First-principles data

When ZnFeTi(PO$_4$)$_3$ (R3c) is calculated with r2SCAN+U, the ΔH$_f$ is -2.47 eV atom⁻¹. When Nb$_2$Cr$_2$C$_3$ (R$\bar{3}$m) is calculated with DFT-r2SCAN, the ΔH$_f$ is -0.34 eV atom⁻¹. We ran DFT-r2SCAN on ordered Mg$_{0.5}$Cd$_{0.5}$Te$_{0.75}$Se$_{0.25}$ (P$\bar{4}$m2) and found that its ΔH$_f$ is -0.90 eV atom⁻¹. We ran DFT-r2SCAN on Sc8Ti9SnB36 (R-3m) and found that its ΔH$_f$ is -0.91 eV atom⁻¹. When RaHfO$_3$ (Pm$\bar{3}$m) is calculated with DFT-r2SCAN, the ΔH$_f$ is -3.57 eV atom⁻¹. When Mg$_2$CdTe$_3$ (Cc) is calculated with r2SCAN+rVV10, the ΔH$_f$ is -0.86 eV atom⁻¹. When NbTc$_2$As (Fm$\bar{3}$m) is calculated with DFT-r2SCAN, the ΔH$_f$ is -0.23 eV atom⁻¹. We ran r2SCAN+rVV10 on Cs$_2$HgGeTe$_4$ (I$\bar{4}$2m) and found that its ΔH$_f$ is -0.66 eV atom⁻¹. We ran DFT-r2SCAN on PbYCuS3 (Pnma) and found that its ΔH$_f$ is -1.31 eV atom⁻¹. When Ge$_2$Se$_3$ (R$\bar{3}$m) is calculated with optB86b-vdW, the ΔH$_f$ is -0.21 eV atom⁻¹. When NaCl-type dysprosium monosulfide is calculated with DFT-r2SCAN, the ΔH$_f$ is -2.27 eV atom⁻¹. We ran DFT-r2SCAN on Zr$_3$WN$_6$ (Ibca) and found that its ΔH$_f$ is -1.40 eV atom⁻¹. When Zr$_3$Co$_8$Cu (R3m) is calculated with DFT-r2SCAN, the ΔH$_f$ is -0.16 eV atom⁻¹. We ran r2SCAN+U on Cu$_5$Cr$_2$O$_{10}$ (P$\bar{1}$) and found that its ΔH$_f$ is -1.16 eV atom⁻¹. When EuCu$_4$P$_3$ (P4/mmm) is calculated with r2SCAN+rVV10, the ΔH$_f$ is -0.53 eV atom⁻¹. When La$_3$Mg$_2$Pd$_3$In (Ama2) is calculated with DFT-r2SCAN, the ΔH$_f$ is -0.74 eV atom⁻¹. We ran DFT-r2SCAN on Y$_5$Ge$_4$ (Cmce) and found that its ΔH$_f$ is -0.99 eV atom⁻¹. When rhombohedral Y$_2$Co$_{17}$ is calculated with DFT-r2SCAN, the ΔH$_f$ is -0.07 eV atom⁻¹. When thallium gallium telluride (I4/mcm) is calculated with r2SCANh, the ΔH$_f$ is -0.49 eV atom⁻¹. We ran DFT-r2SCAN on Na2ZnAlF7 (Imma) and found that its ΔH$_f$ is -3.25 eV atom⁻¹. We ran r2SCAN+rVV10 on HgGa$_4$As$_4$S (Cm) and found that its ΔH$_f$ is -0.41 eV atom⁻¹. We ran r2SCAN+rVV10 on 1T-Nb$_2$CS$_2$ and found that its ΔH$_f$ is -1.05 eV atom⁻¹. When AlZr8Ge7O32 (I-4) is calculated with DFT-HSE06, the ΔH$_f$ is -2.67 eV atom⁻¹. When alpha-silicon nitride is calculated with DFT-HSE06, the ΔH$_f$ is -1.19 eV atom⁻¹. Measurements on it find a formation enthalpy of -828.7 kJ/mol, or -1.227 eV/atom (powder, 298.15 K, fluorine combustion calorimetry).